DFT results

1. RuMo2Si6 [P-3m1]: r²SCAN volume 15.3 A^3/atom
2. B27 titanium monosilicide, +3% uniaxial strain along [001]: r²SCAN lowest optical phonon frequency at Γ (imaginary shown as negative) 164.8 cm-1
3. In3Ga4As7 [R3m]: PET-MAD-S 1.6 (machine-learned potential) (remark: without LO-TO splitting) highest-frequency Γ mode without LO–TO splitting 267 cm-1
4. PbSnAs2 [R3m]: HSE06@PBE (remark: doubtful: the step to a band edge, which was taken from another method's bands, may not hold here) calculated band gap 0.64 eV
5. TaVN2 [P-6m2], at 3 GPa: r²SCAN density of electronic states g(E) within roughly 0.2 eV on either side of the Fermi level 0.060 states/eV per atom
6. YRu2RhSi2 [Cmmm], +3.38% shear strain between [100] and [001]: PBEsol average nearest-neighbour interatomic distance 2.501 angstrom, shortest bond length from Si to its first coordination sphere 2.363 angstrom, longest Si bond length in the first coordination shell 2.433 angstrom
7. hexagonal Mg2Ni [P6222]: SCAN calculated band gap 0.00 eV
8. ordered Hf0.5Zr0.5S2 [P-3m1], at 4 GPa: SevenNet-0+D3(BJ) (machine-learned potential) volume 20.0 A^3/atom
9. Ta5TiC6 [Pmmm]: PBE E_form -0.72 eV per atom
10. Co3PdSi4 [R3]: PBEsol unit-cell parameter a 6.325 angstrom, c lattice constant 7.875 angstrom, crystallographic density Dx 7.223 g/cm3, average nearest-neighbour interatomic distance 2.331 angstrom
11. WSe3 [P4/ncc]: r2SCAN+D3(BJ) hole conductivity effective mass (directional harmonic mean) 1.372 m₀, relative energy vs. the P-421m polymorph -119.4 meV/atom
12. NiCu7In4 [P-3m1], at 16 GPa: PET-OMat-S (machine-learned potential) volume 13.4 A^3/atom
13. Mg2CdHgTe4 [Cm], +1% biaxial strain in the (010) plane: PBE me* 0.10 m₀
14. Sr2HfSnSe6 [P4/mmm], at 2.5 GPa: PBE volume 28.5 A^3/atom
15. SnGeC2 [Cm], +0.5% biaxial strain in the (001) plane: rev-vdW-DF2 me* 0.23 m₀
16. BaSr2O3 [P-3m1], -2% uniaxial strain along [0001]: RPBE volume 19.4 A^3/atom
17. yttrium zirconate [Fd-3m]: r2SCAN+D3(BJ) volume 13.0 A^3/atom
18. LiIn3O2 [R-3m]: LDA density of electronic states g(E) within roughly 0.2 eV on either side of the Fermi level 0.495 states/eV per atom, c11 67.94 GPa, c12 56.35 GPa, c13 50.89 GPa, c33 76.36 GPa, c44 3.72 GPa
19. β-zinc diphosphide: PBE hole conductivity effective mass (directional harmonic mean) 0.392 m₀ [expt.: hole mass 4.27 m_e (along a, exciton reflectivity and transmission spectra)]
20. Ga2AlBP4 [P3m1]: PBEsol calculated lowest direct bandgap 0.637 eV
21. 2H-WSe2 [P63/mmc]: LDA volume 19.6 A^3/atom [expt.: volume 20.15 Å³/atom (diffraction)]
22. T′-La2PdO4 [I4/mmm], at 8 GPa: r²SCAN volume 14.1 A^3/atom [expt.: La2PdO4 (I4/mmm) at ambient pressure: volume 14.82 Å³/atom (diffraction)]
23. Sr2ZrRuO6 [P4/mmm], started as P4/mmm: HSE06 calculated band gap 0.00 eV
24. La2RuScO6 [Fm-3m]: LDA E_form -3.14 eV per atom